Computed values

DFT-r2SCAN run on Sc2ZnSnO6 (R3) (remark: without LO-TO splitting) finished: maximum zone-center phonon frequency (no LO-TO splitting) = 650 cm⁻¹
DFT-PBEsol run on Si2Ge3C (Imm2, #44), -0.5% biaxial strain in the (001) plane (remark: without LO-TO splitting) finished: maximum zone-center phonon frequency (no LO-TO splitting) = 648 cm⁻¹
PET-OMat-S (machine-learned potential) run on MgSrZnN2 (I4mm, #107) (remark: without LO-TO splitting) finished: maximum zone-center phonon frequency (no LO-TO splitting) = 711 cm⁻¹
MACE-MPA-0 (machine-learned potential) run on Nb4GaSi (I422, #97), on the lattice of Zr4GaSi (remark: without LO-TO splitting) finished: maximum zone-center phonon frequency (no LO-TO splitting) = 188 cm⁻¹
SevenNet-0 (machine-learned potential) run on Zr4ZnInN2 (P-6m2, #187) (remark: without LO-TO splitting) finished: maximum zone-center phonon frequency (no LO-TO splitting) = 443 cm⁻¹
DFT-PBEsol run on NbMnPt2 (I4/mmm) (remark: not the ground state; without LO-TO splitting) finished: maximum zone-center phonon frequency (no LO-TO splitting) = 216 cm⁻¹
DFT-HSE06 run on SrSi2-type BaSi2 (remark: without LO-TO splitting) finished: maximum zone-center phonon frequency (no LO-TO splitting) = 367 cm⁻¹ [measured: BaSi2 (orthorhombic, Pnma): highest zone-centre phonon = 486 cm⁻¹ (film, Raman microscopy)]
DFT-PBEsol run on Nb4SiC2P (P-6m2, #187) (remark: without LO-TO splitting) finished: maximum zone-center phonon frequency (no LO-TO splitting) = 622 cm⁻¹
MACE-MPA-0 (machine-learned potential) run on CaAgP (P63/mmc) (remark: without LO-TO splitting) finished: maximum zone-center phonon frequency (no LO-TO splitting) = 244 cm⁻¹
DFT-PBEsol run on Pt4ZnGe2 (P4/mmm, #123) (remark: without LO-TO splitting) finished: maximum zone-center phonon frequency (no LO-TO splitting) = 242 cm⁻¹
DFT-PBEsol run on NaClF2 (R-3m, #166) (remark: without LO-TO splitting) finished: maximum zone-center phonon frequency (no LO-TO splitting) = 473 cm⁻¹
DFT-HSE06 run on Y2CuAgSn (Amm2), at 2 GPa (remark: without LO-TO splitting) finished: maximum zone-center phonon frequency (no LO-TO splitting) = 190 cm⁻¹
Stillinger-Weber (force field) run on CdHg3Te4 (I-42m), at 3 GPa (remark: without LO-TO splitting) finished: maximum zone-center phonon frequency (no LO-TO splitting) = 198 cm⁻¹
r²SCAN+D4 run on Rb4TlF5 (I4, #79) (remark: without LO-TO splitting) finished: maximum zone-center phonon frequency (no LO-TO splitting) = 211 cm⁻¹
DFT-PBEsol run on Au2Ge2BiSb (Pm, #6) (remark: without LO-TO splitting) finished: maximum zone-center phonon frequency (no LO-TO splitting) = 159 cm⁻¹
PET-OMAD-S (machine-learned potential) run on Ta3Mo4 (R-3m, #166) (remark: without LO-TO splitting) finished: maximum zone-center phonon frequency (no LO-TO splitting) = 242 cm⁻¹